Calculated properties

In₇Nb₂C (R-3m, No. 166) | DFT (PBEsol) | formation energy -0.16 eV per atom
LuBF₆ (Pbca, No. 61) | DFT (r2SCAN) | net magnetic moment 0.00 μB per atom
HgBaTeS (Cmc2₁, No. 36) | G0W0 with spin-orbit coupling | calculated band gap 1.57 eV
Sr4NiAu (Pmc21) | r²SCAN, for the best-conducting or the mean polarisation (remark: above a zero of ε1 at 0.73 eV that is too damped to count) | energy of the lowest plasmon for the best-conducting or the mean polarisation 8.03 eV
BiHg₆Pd₂Pr (I4/mmm, No. 139) | r²SCAN+rVV10 | density 12.40 g/cm³ | energy above competing phases 73 meV/atom | states at Fermi level 0.38 per eV per atom
SnAl₂S₄ (I4, No. 79) | r²SCAN+rVV10 | change of the mean refractive index with pressure 63.45 10⁻³ per GPa | largest stress-optic coefficient 22.33 per TPa | largest acousto-optic figure of merit for longitudinal sound 89.2 10⁻¹⁵ s³/kg
Zr5Co3Ni (I4mm) | DFT (r2SCAN) (remark: the magnetic order is undecided) | net magnetic moment 0.30 μB per atom
strontium dihydride (SrH₂) (P4/nmm, No. 129) | hybrid DFT (HSE06) | formation energy -0.57 eV per atom [measured: SrH2 (α, PbCl2 type, Pnma): formation enthalpy -177 kJ/mol (298 K)]
AuAgMn₃ (P4/nmm, No. 129) | DFT (r2SCAN) | largest atomic moment 4.02 μB | magnetisation 0.00 T | size of the spin polarisation at Fermi level 0.0 % | lead of parallel spins over the best other order -328 meV per magnetic atom
cotunnite-type zirconium oxide (Pnma, No. 62) | DD-r²SCANH with spin-orbit coupling | calculated band gap 4.88 eV [measured: ZrO2 (P21/c): band gap 5.5 eV]
Li2Pt3Be (P-3m1) | DFT (r2SCAN) | formation energy -0.58 eV per atom
tetragonal strontium molybdate(VI) | DFT (r2SCAN) | net magnetic moment 0.00 μB per atom
distrontium nitride (Sr₂N) (P-3m1, No. 164) | phonons alone in PBEsol, at 300 K | mean free path of electrons at 300 K 43.0 nm
PtIr₂ThB₂ (Cmmm, No. 65) | r²SCAN+rVV10 | volume 14.0 Å³ per atom
CaF2-type cobalt disilicide | DFT (r2SCAN) | highest zone-centre line's slope with pressure 3.42 cm⁻¹ per GPa | highest zone-centre line's Grüneisen parameter 1.94 | highest Raman-active line's slope with pressure 3.59 cm⁻¹ per GPa | least Grüneisen parameter of a zone-centre line above 50 cm⁻¹ 1.94 | bulk modulus under hydrostatic pressure 197 GPa | highest vibration at Γ, without the longitudinal shift 348 cm⁻¹
Cs2ZrF6 (P-3m1) | hybrid DFT (HSE06) | calculated band gap 9.22 eV
YSr₂SbO₆ (R-3, No. 148) | r²SCAN, averaged at 300 K | mean hole mass 3.24 mₑ
Ru2MnGe (Fm-3m) | DFT (r2SCAN) | net magnetic moment 0.00 μB per atom
LaCaNaN₂ (P3m1, No. 156) | r²SCAN+rVV10 | lowest optical vibration at Γ 85 cm⁻¹ | highest vibration at Γ, with the longitudinal shift 519 cm⁻¹ | mean frequency of the polar vibrations 105 cm⁻¹
orthorhombic Y₃Ge₅ | DFT (r2SCAN) | net magnetic moment 0.00 μB per atom
La₄AsP₃ (Pm-3m, No. 221) | DFT (PBEsol) | calculated band gap 0.00 eV
BaPd2Bi2 (P21/m) | DFT (r2SCAN) | phonon-limited resistivity at 300 K along the best direction 28.98 μΩ cm
SrTl₂Cl₄ (Amm2, No. 38) | r²SCAN+rVV10 | density 5.11 g/cm³ | cohesive energy 3.57 eV/atom
Pb2BrCl3 (Pn-3m) | r²SCAN+rVV10 | lowest optical vibration 9 cm⁻¹ | top vibration frequency 194 cm⁻¹
Sc₂H₃ (Pn-3m, No. 224) | DFT (PBEsol) | volume 10.5 Å³ per atom
GaCsOBr₂ (Pnma, No. 62) | DFT (r2SCAN) | formation energy -1.68 eV per atom
BaSO4 (I41/amd) | DFT (r2SCAN) | net magnetic moment 0.00 μB per atom
AlInLa₂H₁₂ (R-3, No. 148), temperature: 300, bands: hse06, carriers: holes, doping: 19 | phonons at Γ and the response to a field (r²SCAN) | static permittivity, as AMSET was given it 20.7 | polar phonon's effective energy 86 meV
ZnRh₃Ac₂ (R-3m, No. 166) | DFT (r2SCAN) | calculated band gap 0.00 eV
P₂S (Imm2, No. 44) | DFT (r2SCAN) | energy above competing phases 68 meV/atom
LiBiSiO5 (Cc) | DFT (r2SCAN) | density 5.28 g/cm³ | energy above competing phases 93 meV/atom | cohesive energy 4.78 eV/atom
Zn₂Pd₃Ba (P6/mmm, No. 191) | DFT (r2SCAN) | density 8.47 g/cm³ | energy above competing phases 144 meV/atom | cohesive energy 3.39 eV/atom | states at Fermi level 0.43 per eV per atom